Benchmark for CN5S5O3F (P-1)

Volume: calculated: r2SCAN+rVV10 14.91 Å³/atom | expt.: 15.56 Å³/atom (diffraction)